compound; symmetry; method; remark; result; measured
marcasite-type osmium diphosphide; -; rVV10; -; "lattice constant a 5.170 Å; lattice constant b 5.990 Å; lattice constant c 2.991 Å"; a = 5.084, b = 5.874, c = 2.904 Å (120 K, diffraction, on the paper's own axes)
monoclinic nickel diphosphide; -; BLYP; -; "lattice constant a 6.815 Å; lattice constant b 5.667 Å; lattice constant c 5.707 Å; cell angle β 118.66 degrees"; a = 6.374, b = 5.616, c = 5.629 Å (single crystal, 100 K, single-crystal X-ray diffraction, on the paper's own axes)
B20 rhenium monosilicide; -; revPBE; -; lattice constant a 4.811 Å; a = 4.774 Å
K2ZnSn2Se6; P4/ncc; GGA-PBE; -; "lattice constant a 8.458 Å; lattice constant c 19.880 Å"; a = 8.151, c = 19.57 Å (293 K, diffraction)
211 MAX phase Nb2AlC; -; r²SCAN+D4; -; "lattice constant a 3.097 Å; lattice constant c 13.924 Å"; a = 3.107, c = 13.888 Å (polycrystal, aluminium-poor samples)
Nb5Ge3; I4/mcm, tetragonal; r²SCAN; -; "lattice constant a 10.189 Å; lattice constant c 5.139 Å"; a = 10.165, c = 5.135 Å (tetragonal, X-ray diffraction)
chromium gallium carbide; P63/mmc, hexagonal; LAK; -; "lattice constant a 2.997 Å; lattice constant c 12.769 Å"; a = 2.88, c = 12.61 Å
cotunnite-type barium hydride; -; BLYP; -; "lattice constant a 6.978 Å; lattice constant b 4.200 Å; lattice constant c 7.984 Å"; a = 6.81, b = 4.168, c = 7.87 Å (powder X-ray diffraction, on the paper's own axes)
tarapacaite (potassium chromate(VI)); -; RPBE; it relaxed far from the starting structure; "lattice constant a 8.048 Å; lattice constant b 6.298 Å; lattice constant c 10.909 Å"; a = 5.92 Å (oP28, on the paper's own axes)
rubidium; Im-3m, cubic; BEEF-vdW; -; lattice constant a 5.730 Å; a = 5.7 Å (bcc, A2, 273 K)
α-quartz germania; -; rev-vdW-DF2; -; "lattice constant a 4.977 Å; lattice constant c 5.713 Å"; a = 4.987, c = 5.652 Å (α-quartz type, 299 K)
copper thiocyanate; Pbca, orthorhombic; r²SCAN+rVV10; -; "lattice constant a 6.518 Å; lattice constant b 10.964 Å; lattice constant c 7.071 Å"; a = 6.662, b = 10.994, c = 7.224 Å (diffraction, on the paper's own axes)
molybdenum pentafluoride; C2/m, monoclinic; r²SCAN; -; "lattice constant a 9.598 Å; lattice constant b 14.302 Å; lattice constant c 5.137 Å; cell angle β 96.85 degrees"; a = 9.472, b = 14.12, c = 5.086 Å (single crystal, 100 K, single-crystal XRD, on the paper's own axes)
TlCl; Pm-3m; AM05; -; lattice constant a 3.822 Å; a = 3.83 Å (CsCl type, 298 K)
LaIn3; Pm-3m, cubic; r²SCAN+D4; -; lattice constant a 4.748 Å; a = 4.739 Å
gamma′-trinickel aluminide; Pm-3m, cubic; OFR2; -; lattice constant a 3.520 Å; a = 3.56 Å